Calculations on B2 YAu with r²SCAN (remark: with spin-orbit coupling) yield a formation energy ΔE$_{cp}$ relative to the most competing phases of 54 meV atom⁻¹. With r²SCAN+rVV10, we obtain for the (110) surface plane of chalcopyrite ZnGeP$_2$ in I$\bar{4}$2d, no. 122 a VBM depth below vacuum of 5.56 eV. Calculations on tetragonal TbZn$_2$Ga$_2$ in I4/mmm, no. 139 with r²SCAN yield an enthalpy of formation of -0.54 eV/atom. With r²SCAN, we obtain for orthorhombic Cu$_2$CdSnTe$_2$Se$_2$ in Fmm2, no. 42 a magnetic moment of 0.00 μB/atom. Calculations on CsBa2Ta3O10 in P4/mmm with r²SCAN yield an elongation of the equilibrium crystal shape of 1, an ECS flatness of 3.46, an area fraction of the dominant facet family in the Wulff shape of 64 %, a weighted surface energy of the Wulff shape of 0.52 J/m^2, a formation energy of a 5 nm nanoparticle of -3.085 eV/atom and a sphericity of the Wulff shape of 0.70. Calculations on orthorhombic LaNiSi$_2$ in Cmcm, no. 63 with r²SCAN yield a mean E$_{vac}$ for a set of vacancies of 1.77 eV. Calculations on tetragonal La$_3$CrN$_5$ in I4/mcm, no. 140 with r²SCAN+rVV10 yield a calculated minimum vertical gap between the valence and conduction bands of 0.70 eV. Calculations on the (2 1 1) surface plane of Pr2HoSi2 (praseodymium holmium silicide) in No. 127 with r²SCAN yield a work function Φ of 3.18 eV. With r²SCAN, we obtain for the point defect H$_\text{i}$ in orthorhombic Ca$_3$Ni$_{14}$Si in Cmmm, no. 65 a H binding energy (one added atom) of 0.26 eV, a lattice volume expansion due to a single hydrogen interstitial of 3.0 Å³ and a change in total cell magnetisation on addition of one hydrogen atom of -0.52 μ_B. Calculations on tetragonal LiSr$_2$Ge$_2$ in P4/mbm, no. 127 with r²SCAN yield an atomic volume of 28.5 A^3/atom. With r²SCAN, we obtain for ZnAlBS4 in I-4 a DOS effective mass of electrons m$_{de}$ of 0.52 m_e, a hole density-of-states effective mass of 3.80 m_e, a minimum energy separation to the next conduction band for states near the CBM of 0.30 eV, an electron effective mass in the lightest direction of 0.51 m_e, an electron effective mass in the heaviest direction of 0.52 m_e and an energy separation between the CBM and the opposite-spin conduction band edge of 0.00 eV. Calculations on YZrSn in P4/nmm with r²SCAN yield an enthalpy of formation of -0.71 eV/atom. With r²SCAN, we obtain for the (213) surface plane of tetragonal Be$_2$PbSiP$_4$ in I$\bar{4}$, no. 82 (remark: may be polar) a surface energy γ of 0.88 J/m^2. With r²SCAN, we obtain for the (211) surface plane of cubic Hf$_2$TcOs in Fm$\bar{3}$m, no. 225 a surface energy γ of 2.94 J/m^2. With r²SCAN, we obtain for the (210) surface plane of cubic Gd$_3$InN in Pm$\bar{3}$m, no. 221 a work function Φ of 3.10 eV. With HSE, we obtain for La3AsS6 in Cmc21 a calculated energy gap of 2.70 eV. Calculations on cubic Ir$_2$MnGa in Fm$\bar{3}$m, no. 225 with r²SCAN yield an enthalpy of formation of -0.50 eV/atom. With r²SCAN+rVV10, we obtain for tetragonal MnGa$_2$ in P4/mmm, no. 123 a B$_0$ of 92 GPa. With r²SCAN, we obtain for the (112) surface plane of tetragonal Ag$_2$ZnSiO$_4$ in I$\bar{4}$, no. 82 a surface energy γ of 0.85 J/m^2. With B3LYP, we obtain for stishovite (SiO$_2$) in P4$_2$/mnm, no. 136 an atomic volume of 7.9 A^3/atom. As measured, SiO2 (P42/mnm) has a volume of 7.77 Å³/atom (diffraction). Calculations on rhombohedral Sc$_3$Te$_2$S$_2$ in R$\bar{3}$m, no. 166 with r²SCAN+rVV10 yield a weighted surface energy of the Wulff shape of 0.367 J/m^2, an area fraction of the dominant facet family in the Wulff shape of 60 %, an ECS flatness of 3.45, an elongation of the equilibrium crystal shape of 1, a sphericity of the Wulff shape of 0.71 and a formation energy of a 5 nm nanoparticle of -1.655 eV/atom. With r²SCAN+rVV10, we obtain for monoclinic HfMo$_2$O$_8$ in C2/m, no. 12 a lowest zone-center optical phonon frequency of 80 cm⁻¹, a highest zone-centre vibrational frequency including the LO shift of 1000 cm⁻¹ and a total (electronic + ionic) dielectric constant normal to the layers of 12.13. Calculations on the point defect Vac$_\text{C}^{×}$ in orthorhombic TiV$_2$C in Cmcm, no. 63 with r²SCAN with the RPA's correction yield a RPA-corrected vacancy formation energy of the most electronegative element of 3.27 eV. Calculations on the point defect Ga$_\text{i}$ in monoclinic Ti$_3$NbC in C2/m, no. 12 with r²SCAN (remark: with one Nb atom pushed out of its site) yield a lattice volume expansion due to a single gallium interstitial of 17.8 Å³. Calculations on Ca3La3(BO3)5 in P63mc with r²SCAN yield an ECS flatness of 1.05. With a search for hops corrected in HSE06 (with a learned potential, which alone relaxed some or all structures), we obtain for CaFe2O4-type CaGa$_2$O$_4$ (ion: Cu, by: interstitial, directions: 1) a HSE06 migration barrier of interstitial Cu along the lowest-energy path of 0.42 eV. Calculations on orthorhombic AgCd$_2$InS$_4$ in Pmn2$_1$, no. 31 with r²SCAN yield a high-frequency dielectric constant ε$_∞$ (r2SCAN) of 5.84. With r²SCAN, we obtain for langasite-type La$_3$Ga$_5$HfO$_{14}$ a B$_0$ of 136 GPa. With r²SCAN, we obtain for monoclinic MnNb$_2$Te$_6$ in C2/m, no. 12 (remark: the magnetic order is undecided) a maximum local magnetic moment of 3.54 μ_B, a magnetization of 0.00 T, an absolute DOS spin polarization at E$_F$ of 0.00 % and an energetic preference for ferromagnetism over the lowest-lying alternative ordering of -1 meV per magnetic atom. With HSE, we obtain for orthorhombic CaPb$_{15}$Zr$_{16}$O$_{48}$ in Imm2, no. 44 a calculated energy gap of 4.03 eV. With GGA-PBEsol, we obtain for the (100) surface plane of orthorhombic PrNiSi$_2$ in Cmcm, no. 63 (no spin) a work function Φ of 3.93 eV. With r²SCAN, we obtain for tetragonal InGaSb$_2$ in I$\bar{4}$2d, no. 122 an atomic volume of 31.8 A^3/atom.